First-principles data

At the PET-MAD-S 1.6+D3(BJ) (machine-learned potential) level, AuSbV2O7 [C2] shows a G_Hill of 23.54 GPa, an aggregate Young's modulus Y (VRH) of 57.90 GPa, a ν (Hill average) of 0.230, a longitudinal sound velocity v_l (polycrystalline) of 3.453 km s⁻¹, a transverse acoustic velocity v_T in polycrystalline form of 2.045 km s⁻¹ and a θ_D from the mean sound velocity of 277.9 K.
At the PBE level, SiSn [Imm2] shows a V/N of 28.1 Å³ per atom.
According to MACE-MPA-0 (machine-learned potential), orthorhombic InS [Pnnm] has a V/N of 24.9 Å³ per atom. In experiments on it, the volume is 23.29 Å³/atom (diffraction).
At the rSCAN level, h-BN [P63/mmc] (-2% uniaxial strain along [11-20]) shows a calculated minimum direct energy gap of 4.155 eV. Measurements on BN (hexagonal (layered), P63/mmc) find a smallest direct gap of 6.42 eV (film, 300 K, photocurrent excitation spectroscopy).
At the GFN1-xTB (tight binding) level, WS2 [P6_3/mmc] (biaxially strained by +3.6% in the (0001) plane) shows a calculated minimum direct energy gap of 1.613 eV. Measurements on unstrained WS2 (P63/mmc) find a smallest direct gap of 2.0 eV (300 K, A exciton transition energy, exciton binding not added).
According to Stillinger-Weber (force field), wurtzite HgS has a V/N of 25.1 Å³ per atom. In experiments on HgS (F-43m), the volume is 25.05 Å³/atom (diffraction).
According to PBE0@PBE, β-AlGaO3 [C2/m] (under uniaxial strain of +1.5% in the [010] direction) has a calculated minimum direct energy gap of 5.658 eV. Experiment gives AlGaO3 (alloy, R-3c) a band gap of 6.45 eV (film, XPS energy-loss onset).
According to GFN1-xTB (tight binding), cubic diamond (C) (biaxially strained by +3% in the (001) plane) has a V/N of 5.8 Å³ per atom. In experiments on unstrained C (Fd-3m), the volume is 5.67 Å³/atom (293 K, diffraction).
At the PBE level, Pd3Co5Si2Ge2 [Pmm2] (at 3 GPa) shows a unit-cell edge length a of 3.959 angstrom, a b-axis length of 5.226 angstrom, a c lattice constant of 7.212 angstrom, a ρ of 9.074 g cm⁻³, an avg. NN distance r_NN of 2.364 angstrom and a distance from cobalt to the closest atom in its first coordination shell of 2.206 angstrom.
At the PBE level, VCrO3 [R32] (+2% biaxial strain in (0001), no Poisson relaxation) shows an avg. NN distance r_NN of 1.998 angstrom, a distance from oxygen to the closest atom in its first coordination shell of 1.992 angstrom and a maximum distance from O to its first-shell neighbors of 2.068 angstrom.
At the r2SCAN+rVV10 level, HfSeTe [P3m1] (at 2 GPa) shows a N(E_F) of 0.079 states/eV per atom.
According to PBE, Pd3Nb2Se8 [Pbam] has an electron band mass of 0.50 m_0.
At the PBE level, Cd3MnY10 [P6_3/mmc] shows a net magnetic moment μ of 0.00 μB/atom.
At the HSE06@PBE level, normal spinel Zn2SnO4 [Fd-3m] shows a calculated band-gap energy of 2.18 eV.
At the PET-OMat-S+D3(BJ) (machine-learned potential) level, trigonal Te [P3121] (at 4.5 GPa) (remark: without LO-TO splitting) shows a top zone-centre optical mode of 147 cm⁻¹. Measurements on Te (P3221) at ambient pressure find a highest zone-centre phonon of 141 cm⁻¹ (Raman at room temperature).
According to PET-MAD-S 1.6 (machine-learned potential), Sn2AgAs2 [R-3m] has a bulk modulus B_0 of 50 GPa.